{"formula": "LuRe2SiC", "sg": "Cmcm", "xc": "SevenNet-l3i5 (machine-learned potential)", "mean atomic volume [Å3/atom]": 15.4}
{"formula": "ordered Cd0.5Hg0.5Br2", "sg": "P-4m2", "xc": "PET-MAD-S 1.6+D3(BJ) (machine-learned potential)", "mean atomic volume [Å3/atom]": 32.7}
{"formula": "BaAg2GeS4", "sg": "I-42m", "case": "+2% biaxial strain parallel to (001)", "xc": "LAK", "mean atomic volume [Å3/atom]": 25.4, "lab value": "unstrained BaAg2GeS4 (I-42m): volume = 23.36 Å³/atom (diffraction)"}
{"formula": "Ge2Ga2O5", "sg": "P-3m1", "xc": "rVV10", "mean atomic volume [Å3/atom]": 12.2}
{"formula": "RuNiAl2", "sg": "P4/mmm", "case": "-3% biaxial strain in the (001) plane", "xc": "GGA-PBEsol", "mean atomic volume [Å3/atom]": 12.1}
{"formula": "Ta2Mo2O11", "sg": "R-3m", "case": "at 4 GPa", "xc": "PBE+D3(BJ)", "mean atomic volume [Å3/atom]": 14.2}
{"formula": "wurtzite BP", "sg": "P63mc", "xc": "GFN1-xTB (tight binding)", "mean atomic volume [Å3/atom]": 12.0, "lab value": "BP (F-43m): volume = 11.77 Å³/atom (diffraction)"}
{"formula": "2H-AlP", "xc": "r²SCAN", "mean atomic volume [Å3/atom]": 20.5}